Simulation summary

1. O5RuW (Amm2), (110) face, film 5.4 angstroms in thickness: DFT-HSE06 (remark: doubtful: it includes the strain energy of another functional's geometry) specific surface energy 0.34 J m-2
2. Ni2PdSc3 (P4/mmm), (110) face, film 6.7 angstroms in thickness: WC near-Fermi-level density of states (DOS, window half-width ≈ 0.2 eV) 0.713 states/eV per atom
3. thortveitite-type In2Ge2O7 (C2/m), Y substituting for In, 1 in 6: MACE-MPA-0+D3(BJ) (machine-learned potential) substitution energy E_sub -5.40 eV
4. OTeZr (P4/nmm): B1WC theoretical band gap E_g 1.42 eV
5. ordered In0.5Ga0.5Sb (R3m), Cd_In defect (site 2 of 2), on 1 of 8 sublattice sites: DFT-r2SCAN substitution energy E_sub 0.53 eV
6. tetragonal scheelite BiO4V, Te_V defect, on 1 of 4 sublattice sites: B3PW91 (remark: doubtful: a hybrid seldom loses a moment, so this one has probably kept a false state from its start) theoretical largest E_g near the Fermi energy 1.653 eV, theoretical energy of the lowest unoccupied state relative to the highest occupied state 0.000 eV, total spin moment per cell 0.000 Bohr magnetons, maximum local spin moment 0.000 Bohr magnetons
7. In2O3Ti (Pnma), (100) face, film 6.0 angstroms in thickness: DFT-HSE06 EA 2.53 eV
8. MnPdP (P31m), neutral P-on-Mn antisite, 27-atom cell: DFT-HSE06 near-Fermi-level density of states (DOS, window half-width ≈ 0.4 eV) 0.322 states/eV per atom, near-E_F spin polarization 0.07 %, total spin moment per cell 26.89 Bohr magnetons, maximum local spin moment 3.790 Bohr magnetons
9. FeLaMnSi2 (I-4m2), (100) face, film 5.9 angstroms in thickness: DFT-HSE06 (remark: doubtful: it includes the strain energy of another functional's geometry) specific surface energy 1.63 J m-2
10. MnIr2Ni6 (P-1), (001) surface, 16.2 Å film: DFT-r2SCAN (remark: not the ground state) total magnetic moment per atom 0.99 Bohr magnetons per atom
11. GeScTe3 (P21/m): DFT-r2SCAN (remark: doubtful: it includes the strain energy of another functional's geometry) ΔE_f -0.68 eV per atom
12. CoSi4 (P3121), Ge_Si defect (site 2 of 3), on 1 of 24 sublattice sites: DFT-PBEsol substitution energy E_sub 0.28 eV
13. GaPPt5 (P4/mmm), Cd_Ga defect, on 1 of 4 sublattice sites: DFT-PBEsol near-Fermi-level density of states (DOS, window half-width ≈ 0.4 eV) 0.255 states/eV per atom
14. calcite-type FeBO3 (R-3c): mTASK maximum local spin moment 4.319 Bohr magnetons; vs expt.: ordered moment 4.7 μB (for Fe, 77 K)
15. LaYCu2O2Te2 (P4mm), neutral Cu-on-Y antisite, 32-atom cell: DFT-r2SCAN mean outward NN displacement Δr around the defect 0.105 Å, greatest distance moved by any host atom 0.107 Å
16. MnCr2S4 (P-1): DFT-r2SCAN maximum local spin moment 4.127 Bohr magnetons; vs expt.: MnCr2S4 (Fd-3m): ordered moment 4.7 μB (powder, for Mn, 4.2 K, neutron diffraction)
17. Co3Pt5 (P4/mmm): HSE12s near-Fermi-level density of states (DOS, window half-width ≈ 0.4 eV) 0.316 states/eV per atom, near-E_F spin polarization -10.64 %, maximum local spin moment 2.631 Bohr magnetons
18. β-InSe, Ta_Se defect, on 1 of 16 sublattice sites: B1WC (remark: doubtful) theoretical largest E_g near the Fermi energy 0.361 eV; vs expt.: InSe (P63/mmc): band gap 1.34 eV (as the energy of the lowest free exciton, at 17 K, by optical absorption, on a single crystal)
19. Ca2Ga3Ru (P63/mmc): PET-OMAD-S (machine-learned potential) elastic constant C44 49.98 GPa, ν_H 0.258, longitudinal wave velocity of the polycrystalline aggregate 4.593 km s⁻¹, shear sound speed (polycrystalline) 2.622 km s⁻¹, θ_D^el 326.9 K
20. InNa2O4Rh (P2/m), Cd_In defect, on 1 of 4 sublattice sites: DFT-r2SCAN total spin moment per cell 1 Bohr magnetons, maximum local spin moment 0.157 Bohr magnetons
21. CaCu2Zn2 (I4/mmm), neutral V_Zn defect, supercell size: 25 atoms, reference: pure elements: DFT (LDA) (remark: doubtful: it includes the strain energy of another functional's geometry) E_f 1.30 eV
22. Hf2MnRh (Fm-3m), (110) face, film 9.0 angstroms in thickness: DFT-r2SCAN total magnetic moment per atom 0.36 Bohr magnetons per atom
23. MnPt2Zr (I4/mmm), (100) face, film 6.0 angstroms in thickness: DFT-PBEsol near-Fermi-level density of states (DOS, window half-width ≈ 0.2 eV) 0.950 states/eV per atom, near-E_F spin polarization -21.56 %, maximum local spin moment 4.207 Bohr magnetons
24. MoPd5, (10-10)-oriented film, ~8 Å thick ({11-20} of the parent hexagonal lattice), outermost Pd replaced by Pt: DFT-PBEsol near-Fermi-level density of states (DOS, window half-width ≈ 0.2 eV) 1.136 states/eV per atom